| Crystal | Space group | System | experimental value | Method | Remark | Result |
|---|---|---|---|---|---|---|
| tetragonal AsIn₅P₂Sb₂ | I4̄m2 | Sn(In) defect (next to 2 P and 2 Sb), 1 of 25 replaced | - | SOGGA11 | doubtful: the k-mesh, or the interpolation on it, may be too coarse | energy of substitution 0.5 eV |
| Cs2NaInBr6 | Fm-3m | neutral Br vacancy, 30-atom cell | - | DFT-r2SCAN | - | mean outward NN displacement Δr around the defect 0.111 Å; maximum displacement of a host atom from its unrelaxed position 0.191 Å |
| Sr2Rh5Zn5 | Pmmm | neutral Rh vacancy (next to 3 Rh and 5 Zn), 24-atom cell | - | DFT-r2SCAN | - | mean outward NN displacement Δr around the defect 0.035 Å; maximum displacement of a host atom from its unrelaxed position 0.152 Å |
| Ti3SiC | Pnma | (001) surface, 17.6 Å film | - | DFT-HSE06 | - | density of electronic states g(E) within roughly 0.2 eV on either side of the Fermi level 0.496 states/eV per atom |
| trigonal Nb₃S₄ (niobium sulfide) | P3̄m1 | two-dimensional (2D) nanosheet, number of layers: 1 | - | vdW-DF | - | workfunction 5.8 eV |
| hcp Al | P63/mmc | Sn substituting for Al, 1 in 48 | - | DFT-PBEsol | doubtful | energy of substitution 0.7 eV |
| Zr5P2S4 | R-3m | neutral Zr vacancy (site 2 of 3), 33-atom cell | - | HSE06+D3(BJ) | - | density of electronic states g(E) within roughly 0.4 eV on either side of the Fermi level 0.309 states/eV per atom |
| wolframite-type NbO₄Sc(110) surface | P2/c | thickness t = 3.7 Å | bulk NbO4Sc (monoclinic wolframite-type, P2/c): band gap = 4.8 eV (powder, UV-vis diffuse reflectance) | HSE12s | - | calculated minimum direct band gap 5.229 eV |
| rhombohedral Fe₃Hf₂V₃W₂Zr₂ | R3m | - | - | DFT-PBEsol | - | E_form -0.2 eV atom⁻¹ |
| monoclinic MoPt₄Ni₃ intermetallic | C2/m | Cu(Ni) defect (next to 4 Mo and 8 Pt), 1 of 12 replaced | - | DFT-r2SCAN | - | energy of substitution 0.2 eV |
| tetragonal V₄AgTe₈ (vanadium silver telluride) | I4̄m2 | Se(Te) defect (4-fold site), 1 of 16 replaced | - | DFT-HSE06 | doubtful: the cells may differ in a second way, such as a distortion that only some of them made, so their differences needn't come from the stated change | density of electronic states g(E) within roughly 0.4 eV on either side of the Fermi level 0.287 states/eV per atom; spin polarization near E_F 6.62 %; total spin magnetic moment of the cell 14.39 μ_B; largest local spin magnetic moment μ_spin 2.107 μ_B |
| fergusonite NbO₄Y | - | Mo(Y) defect, 1 of 4 replaced | - | DFT-HSE06 | - | calculated electronic gap between occupied and empty levels 2.538 eV; total spin magnetic moment of the cell 3 μ_B |